When Cd (P63/mmc) is measured, the work function is 4.1 eV (value at 0 K). LDA predicts that the (001) facet of cadmium [#139] (10.1-Å-thick slab) has a work function of 4.27 eV.

GGA-PBEsol gives the (110) surface of TiNbCu4 [Amm2] (5.7 Å film) a work function of 4.03 eV.

PW91 predicts that the (10-10) facet of palladium(II) selenide [#194] (6.6-Å-thick slab) has a work function of 5.23 eV.

Measurements on ZrC (Fm-3m) find a work function of 3.8 eV. rVV10 gives the (001) facet of B1 zirconium carbide (14.0-Å-thick slab) a work function of 4.25 eV.

LDA gives the (100) surface of Bi2O2Te [I4/mmm] (5.9 Å film) a work function of 4.26 eV.

As measured, Fe (γ, Fm-3m) has a work function of 4.31 eV (thermionic). GGA-PBE gives the (001) surface of fcc Fe [Fm-3m] (3.5 Å film) (remark: not the ground state) a work function of 4.67 eV.

r²SCAN predicts that a neutral Mo vacancy in a sheet of TaMoSe4 (36-atom cell) has a work function of 5.58 eV.

r²SCAN gives the (001) facet of Ge6NbTa2 [#21] (20.4-Å-thick slab) a work function of 4.44 eV.

GGA-PBE predicts that the (100) facet of MoNTa [#129] (7.7-Å-thick slab) has a work function of 3.95 eV.

GGA-PBEsol gives the (100) facet of D022 NbPd3 [#139] (7.8-Å-thick slab) a work function of 4.78 eV.

PBE+D3(BJ) predicts that a sheet of HfZrTaSe6 [Cm] (2 layers) has a work function of 4.97 eV.

GGA-PBE gives the (101) facet of CoNiSi4 [#123] (6.2-Å-thick slab) a work function of 5.07 eV.

LDA predicts that the (11-20) facet of NiPtRu2 [#156] (5.4-Å-thick slab) has a work function of 4.73 eV.

r²SCAN predicts that Ta_Mo× in a sheet of MoS4Ta (36-atom host supercell) has a work function of 6.09 eV.

HSE06+D3(BJ)-ATM predicts that a sheet of ReWS4 (remark: doubtful: this k-mesh is coarse for a metal) has a work function of 4.47 eV.

GGA-PBEsol gives the (110) surface of antifluorite Mg2Sn [Fm-3m] (11.9 Å film) a work function of 3.86 eV.

Measurements on TiSi2 (Fddd) find a work function of 4.53 eV (photoemission in ultrahigh vacuum). GGA-PBE predicts that the (001) facet of C49 titanium disilicide [#63] (5.4-Å-thick slab) has a work function of 4.42 eV.

GGA-PBE predicts that Re substituting for Mo in a sheet of MoTe2 (25% Re) has a work function of 3.81 eV.

GGA-PBE predicts that the (11-20) surface of SnPb3C2Ge2 [P3m1] (10.3 Å film) has a work function of 4.27 eV.

GGA-PBE predicts that the (001) facet of FeB-type titanium monoboride (4.5-Å-thick slab) has a work function of 3.85 eV.

GGA-PBE gives the (11-20) facet of Hf2NP [#166] (5.1-Å-thick slab) a work function of 3.97 eV.

r²SCAN predicts that the (100) facet of InLa2Ni2 [#127] (7.5-Å-thick slab) has a work function of 2.57 eV.

GGA-PBE predicts that the (100) facet of LiO2Ti [#141] (6.1-Å-thick slab) has a work function of 2.37 eV.

GGA-PBE gives the (110) facet of Fe4Ni [#87] (4.5-Å-thick slab) a work function of 4.04 eV.